Computed values

* ScRu2 [P63/mmc], +2.25% biaxial strain in the (10-10) plane: r²SCAN DOS within ~0.4 eV of EF 0.934 states/eV per atom, E_strain 10.71 meV per atom, ⟨σ∥⟩ (tension positive) 4.887 GPa
* Pb2Nb2O7 [Fd-3m], biaxial ε∥ = -1.6%, (001) plane: HSE06@PBE calculated band gap 2.43 eV
* baddeleyite-type TaNO, -3.6% uniaxial strain parallel to [001]: CHGNet 0.3.0 (machine-learned potential) E_strain 9.022 meV per atom, σ_uniaxial (tensile > 0) -6.692 GPa
* BaHfNCl [R3m]: PET-MAD-S 1.6 (machine-learned potential) second-order elastic constant C44 31.77 GPa, VRH Poisson's ratio 0.222, longitudinal acoustic velocity (polycrystalline average) 3.988 km s⁻¹, S-wave velocity of the polycrystalline material 2.385 km s⁻¹, θD from the mean sound velocity 289.8 K
* ordered Co2Si0.75Ge0.25 [Pm], biaxial ε∥ = +0.5%, (001) plane: GGA-PBE magnetic moment 0.27 Bohr magnetons per atom
* YScTa2O8 [P2]: MACE-MPA-0 (machine-learned potential) volume 12.6 Å³/atom
* rock-salt TiC [Fm-3m]: GGA-PBE volume 10.2 Å³/atom; vs measured: volume 10.13 Å³/atom (diffraction)
* antiperovskite Na3OCl, biaxial ε∥ = -1%, (111) plane: GGA-PBEsol electron band mass 0.35 m₀
* ordered Sn0.5Ge0.5Se, 2D slab, biaxial in-plane strain ε = +4%: rev-vdW-DF2 E_strain 19.68 meV per atom, mean in-plane 2D stress (positive = tensile) 1.498 N/m
* HfTaMoC3 [P-3m1], 10 GPa: SCAN DOS within ~0.4 eV of EF 0.324 states/eV per atom
* YLuSc2O6 [P-6m2], keeping the LaYSc2O6 lattice: r2SCAN0 calculated minimum direct band gap 5.803 eV
* CuAu-ordered Ga0.5Al0.5As [P-4m2], +3% uniaxial strain parallel to [100]: HSE06@PBE calculated band gap 1.54 eV